First-principles data

Q: What does DFT-PBE give for LaFeLu2O6 (Amm2) (remark: doubtful)?
A: The electron effective mass m* is 4.47 m_0.

Q: What does PET-OMat-S (machine-learned potential) give for CuNiMn₂ (#160) (remark: without LO-TO splitting)?
A: The maximum zone-center phonon frequency (no LO-TO splitting) is 321 cm⁻¹.

Q: What does optB86b-vdW give for Sn₂Mg₅O₇ (#12)?
A: The electron effective mass m* is 0.40 m_0.

Q: What does DFT-PBEsol give for antiperovskite Na₃OCl (ε_biax = +1% in the (111) plane)?
A: The electron effective mass m* is 0.35 m_0.

Task: estimate the SCAN result for CuAu-I ordered GaInAs₂ (#115) (remark: doubtful: it includes the strain energy of another functional's geometry).
Answer: ΔH_f -0.34 eV atom⁻¹

Experimentally, unstrained H3TeCCl3 (P21/c) has a volume of 18.84 Å³/atom (diffraction).
Task: estimate the PET-MAD-S 1.6+D3(BJ) (machine-learned potential) result for H₃TeCCl₃ (#14) (+2% [010] uniaxial strain).
Answer: mean atomic volume 18.9 Å³ per atom

Task: estimate the DFT-r2SCAN result for Ti₂ZrHfSi₄ (#47) (under 5 GPa).
Answer: electronic DOS in a window of about ±0.2 eV centered on the Fermi energy 0.499 states/eV per atom

Task: estimate the MACE-MPA-0+D3(BJ) (machine-learned potential) result for α-TiNBr (#59) (-3% [001] uniaxial strain).
Answer: wavenumber of the lowest-lying optical phonon at the Brillouin zone centre (negative if imaginary) 78.27 cm⁻¹

Task: estimate the PET-MAD-S 1.6 (machine-learned potential) result for Hg₂PCl (#156) (same cell size and shape as Cd₂PCl) (remark: without LO-TO splitting).
Answer: maximum zone-center phonon frequency (no LO-TO splitting) 312 cm⁻¹

Task: estimate the DFT-PBE result for Ni₃PdSi₄ (#6) (+1.5% (001) biaxial strain, out-of-plane dimension fixed).
Answer: electronic DOS in a window of about ±0.2 eV centered on the Fermi energy 0.268 states/eV per atom

Q: What does DFT (LDA) give for Ga2TeSe (R3m) (+2% biaxial strain in the (0001) plane)?
A: The mean atomic volume is 26.7 Å³ per atom.

Q: What does DFT (LDA) give for a 2D form of SnTiS₂Se₂ (in-plane ε_xx = ε_yy = +0.5%)?
A: The electronic DOS in a window of about ±0.2 eV centered on the Fermi energy is 0.161 states/eV per atom, the E(ε) − E(0) is 0.394 meV per atom and the mean normal membrane stress (tension positive) is 0.432 N/m.